* (110) Cs3CoF6 surface (space group Fm-3m, #225), 10.2 Å thick: DFT-r2SCAN (remark: not the ground state; doubtful: the run may have ended in a false, metastable or unconverged electronic or spin state) maximum local spin moment 3.105 Bohr magnetons
* NiO (space group R-3m, #166): PBE+U maximum local spin moment 1.655 Bohr magnetons; vs expt.: ordered moment = 2 μB (rhombohedral, for Ni, neutron diffraction)
* HfTi2VO8 (space group P-1): DFT-HSE06 maximum local spin moment 0.980 Bohr magnetons
* ordered ZnSe0.25S0.75 (space group P-43m, #215), Ga-on-Zn substitution (Ga_Zn), substituted fraction x = 1/16: DFT-PBEsol maximum local spin moment 0.232 Bohr magnetons
* PbFe2TiO6 (space group R3): DFT-PBE maximum local spin moment 3.895 Bohr magnetons
* corundum-type In2O3 (space group R-3c, #167), N-on-O substitution (N_O), x_N = 16.7%: DFT-r2SCAN (remark: doubtful) maximum local spin moment 0.578 Bohr magnetons
* EuY2Se4 (space group I-42d): DFT-PBE maximum local spin moment 6.750 Bohr magnetons
* ScCrO3 (space group R3c, #161): DFT-PBE maximum local spin moment 2.786 Bohr magnetons; vs expt.: ScCrO3 (Pnma): ordered moment = 2.7 μB (for Cr, 1.5 K, neutron powder diffraction)